Formula; Space group; Case; Method; Remark; Result; experiment
Nb8Ag3Pd; C2/m; -; MACE-MPA-0 (machine-learned potential); -; "polycrystalline transverse sound velocity 2.530 km/s; ΘD (elastic) 324.1 K"; -
MgS; R3m; -; HSEsol; -; calculated lowest direct bandgap 4.393 eV; -
intermetallic TiNbCuAl5; P4/mmm; -; RPA@r²SCAN; -; formation energy from the elements -0.28 eV per atom; -
Cu2CdPbS2Se2; C2; -; HISS+SOC; -; average volume per atom 23.4 Å³/atom; -
In4Se5S; Cm; uniaxially strained by +1.2% along [010]; r²SCAN+D3(BJ); -; "d_max from Se to its first coordination shell 2.827 Å; average transverse strain -0.338 %"; -
intermetallic CuPt3Al8; Pm-3m; -; OFR2; -; average volume per atom 16.7 Å³/atom; -
intermetallic ZrAuCuZn; F-43m; -; PBEsol; -; formation energy from the elements -0.36 eV per atom; -
CaLaNi2Si4 (calcium lanthanum nickel silicide); Amm2; +3% biaxial strain in (100), no Poisson relaxation; r2SCAN; -; wavenumber of the lowest-lying optical phonon at the Brillouin zone centre (negative if imaginary) 98.38 cm^-1; -
CdHg2ZnS4; Cm; -1% uniaxial strain along [100]; HSE06; -; "calculated lowest direct bandgap 1.345 eV; E_strain 0.580 meV atom⁻¹; applied uniaxial stress (σ > 0 for tension) -0.762 GPa"; -
intermetallic Rb2LiBi; Cmcm; biaxially strained by -1% in the (001) plane; PBEsol; without LO-TO splitting; highest Γ-point phonon frequency 411 cm^-1; -
MoMn2Pt; P4/mmm; on the lattice of CrMn2Pt; PBEsol+SOC; -; "mean density of states in a window of roughly ±0.2 eV centred on EF 0.793 states/eV per atom; highest spin magnetic moment among all atomic sites 1.009 μ_B; maximum absolute m_orb over all atomic sites 0.009 μ_B"; -
vanadium monoboride; I4_1/amd; -; MACE-MPA-0 (machine-learned potential); -; average volume per atom 9.1 Å³/atom; VB (Cmcm): volume 9.43 Å³/atom (diffraction)
K4SeTe; R-3m; -; MACE-MPA-0 (machine-learned potential); -; "C44 8.15 GPa; ω_max(Γ) of the simulation cell 124.8 cm^-1; Poisson's ratio (Voigt–Reuss–Hill average) 0.262; longitudinal wave velocity of the polycrystalline aggregate 2.936 km/s; polycrystalline transverse sound velocity 1.667 km/s; ΘD (elastic) 158.2 K"; -
HfTi4S4Se6; P3m1; -3.6% uniaxial strain along [1-100]; LDA; -; mean density of states in a window of roughly ±0.4 eV centred on EF 0.350 states/eV per atom; -
rhombohedral sodium azide; -; -; GW (G0W0@HSE06); -; calculated band gap 7.83 eV; -
Sn3Si5GeC3; Cm; -; SG4; -; formation energy from the elements 0.39 eV per atom; -
Hg2Cd3SeTe4; R3m; biaxially strained by -1.6% in the (10-10) plane; HISS; -; "calculated lowest direct bandgap 0.947 eV; E_strain 3.875 meV atom⁻¹; mean biaxial stress (tension positive) -1.161 GPa"; -
Y2GeMoO8; I-4; -; r²SCAN+D3(BJ); -; static dielectric constant 15.7; -
Ag2CdGeS3Se; Cm; -; PET-OMat-S+D3(BJ) (machine-learned potential); -; incompressibility 55 GPa; -
Sn2SiC; P3m1; +2% uniaxial deformation along [0001], cell otherwise fixed; HSE06; without LO-TO splitting; highest Γ-point phonon frequency 537 cm^-1; -
In5GaSb6 (indium gallium antimonide); P31m; -; HSE06; -; calculated band gap 0.27 eV; -
silver tetrachlorogallate; I-4; -; r2SCAN; -; average volume per atom 28.5 Å³/atom; -
Hf2Ge (hafnium germanide); I4/mcm; -; HSE06; -; mean density of states in a window of roughly ±0.2 eV centred on EF 0.354 states/eV per atom; -
indium monoselenide; C2/m; biaxially strained by -0.75% in the (100) plane; rVV10; doubtful: it relaxed to a cell whose proportions differ from the given one's by over 8%; "E_strain 0.513 meV atom⁻¹; mean biaxial stress (tension positive) -0.398 GPa"; -